HSE12s gives Al3BSb4 in #38 a V/N of 26.2 Å³ per atom.
PBEsol predicts that BaAg2SiSe4 in I-42m (+1.5% biaxial strain in the (001) plane) has a V/N of 25.4 Å³ per atom.
PBEsol predicts that ScZr2MgN in #123 has a V/N of 17.9 Å³ per atom.
r2SCAN gives CuPtSn8 in C222 a V/N of 24.0 Å³ per atom.
Experiment gives FeCo2Ga (Fm-3m) a volume of 11.80 Å³/atom (diffraction). HSE06 gives Heusler FeCo2Ga a V/N of 12.2 Å³ per atom.
Experiment gives YCuSi (P63/mmc) a volume of 18.49 Å³/atom (diffraction). HSE06 predicts that YCuSi in #129 has a V/N of 18.5 Å³ per atom.
HISS gives Y2Fe2CSi2 in #12 (1.5 GPa) a V/N of 14.7 Å³ per atom.
PET-OMat-S (machine-learned potential) gives Sc3Ru2Al in #123 a V/N of 17.6 Å³ per atom.
GAM predicts that ordered Zn2Se0.5S0.5Po in #82 (ε_[110] = +2%, uniaxial) has a V/N of 28.9 Å³ per atom.
r2SCAN gives RbAgS in #187 a V/N of 27.1 Å³ per atom.
In experiments on BaTe (Fm-3m) at ambient pressure, the volume is 42.62 Å³/atom (diffraction). PBEsol predicts that B2 BaTe (3 GPa) has a V/N of 33.6 Å³ per atom.
PET-OMAD-S (machine-learned potential) gives ordered MgHf0.5Ti0.5N2 in #10 (ε_[001] = +1%, uniaxial) a V/N of 10.5 Å³ per atom.
LDA predicts that AuInSe2 in R-3m has a V/N of 26.9 Å³ per atom.
PET-OMat-S (machine-learned potential) predicts that BaPtGaSn2 in #42 has a V/N of 26.0 Å³ per atom.
PET-OMat-S (machine-learned potential) gives Sr2ZnSi3 in #8 a V/N of 22.9 Å³ per atom.
PBEsol gives Zn6SeS5 in #157 a V/N of 19.7 Å³ per atom.
MACE-MPA-0 (machine-learned potential) gives Hf2Co in #140 a V/N of 17.8 Å³ per atom.
As measured, AuSn2 (Pbca) has a volume of 23.88 Å³/atom (diffraction). PET-OMat-S (machine-learned potential) gives AuSn2 in #225 a V/N of 26.0 Å³ per atom.
In the lab, MgMoN2 (P63/mmc) shows a volume of 9.68 Å³/atom (298 K, diffraction). AM05 gives rocksaline MgMoN2 a V/N of 9.5 Å³ per atom.
PBEsol predicts that chalcopyrite ZnSnP2 in #122 has a V/N of 22.3 Å³ per atom.
HSE03 predicts that NaCeS2 in #166 has a V/N of 25.0 Å³ per atom.
r2SCAN gives ordered Mg0.5Zn0.5O in #160 (-1.5% (0001) biaxial strain) a V/N of 11.6 Å³ per atom.
vdW-DF2 predicts that BaScMg in #74 has a V/N of 35.6 Å³ per atom.
Experiment gives YAlO3 (P63/mmc) a volume of 12.34 Å³/atom (diffraction). LDA gives cubic perovskite YAlO3 in Pm-3m a V/N of 9.6 Å³ per atom.
PET-OMAD-S (machine-learned potential) gives NaCu2PSe2S2 in Fmm2 a V/N of 20.0 Å³ per atom.
WC predicts that Ga4N2PAs in I-42m has a V/N of 16.2 Å³ per atom.
Experiment gives CaAu2Ge2 (I4/mmm) a volume of 20.08 Å³/atom (diffraction). PBEsol predicts that CaAu2Ge2 in #139 has a V/N of 20.1 Å³ per atom.
Measurements on LiCrO2 (R-3m) find a volume of 8.76 Å³/atom (diffraction). r2SCAN predicts that O3-LiCrO2 has a V/N of 8.8 Å³ per atom.
PET-MAD-S 1.6 (machine-learned potential) gives Li2CdSiSe2STe in #8 a V/N of 24.4 Å³ per atom.
PBEsol predicts that Ti2GaN in #166 has a V/N of 12.7 Å³ per atom.
PBEsol gives ordered Mg0.4Zn0.6S in #119 a V/N of 20.5 Å³ per atom.
r2SCAN predicts that Mg2AgGaTe4 in I-42m has a V/N of 32.3 Å³ per atom.